* CuPt-ordered GaP$_{0.5}$As$_{0.5}$: r²SCAN K$_{0}$ 81 GPa
* Mg4Au4Cd3Ga [P-43m]: PBEsol K$_{0}$ 71 GPa
* BiSb$_{3}$Te$_{4}$I$_{4}$ [P3m1]: LDA K$_{0}$ 27 GPa
* rutile-type zirconium dioxide: r²SCAN K$_{0}$ 214 GPa [experiment: ZrO2 (P21/c): bulk modulus = 159 GPa (powder, 298 K, synchrotron X-ray diffraction under hydrostatic pressure)]
* strontium silver aluminum germanide SrAg$_{2}$AlGe [Imm2]: PET-OMat-S (machine-learned potential) K$_{0}$ 57 GPa
* KTlTeSe$_{4}$ [Cm]: PBEsol K$_{0}$ 25 GPa
* BaTiNiAs2 [I-4m2]: PET-OMat-S (machine-learned potential) K$_{0}$ 60 GPa
* Ta$_{2}$V$_{2}$CN$_{3}$ [Pm]: MACE-MPA-0 (machine-learned potential) K$_{0}$ 302 GPa
* Ag$_{3}$PS$_{2}$Te$_{2}$ [C2]: MACE-MPA-0 (machine-learned potential) (remark: doubtful: it relaxed to a cell whose proportions differ from the given one's by over 8%) K$_{0}$ 18 GPa
* strontium indium silicide Sr$_{2}$InSi [Amm2]: HSEsol K$_{0}$ 39 GPa
* CsAgSiF6 [P312]: PET-MAD-S 1.6 (machine-learned potential) K$_{0}$ 29 GPa
* YNiSi [P4/nmm]: HSE06 K$_{0}$ 103 GPa
* V$_{7}$Cu intermetallic [Im$\bar{3}$m]: MACE-MPA-0 (machine-learned potential) K$_{0}$ 165 GPa
* PdNi$_{2}$AgSn$_{2}$ intermetallic [Cmmm]: PBEsol K$_{0}$ 125 GPa
* PdAuIn4 [P4/mmm]: HSE06 K$_{0}$ 78 GPa
* Al2Se2S [Cm]: rVV10 K$_{0}$ 40 GPa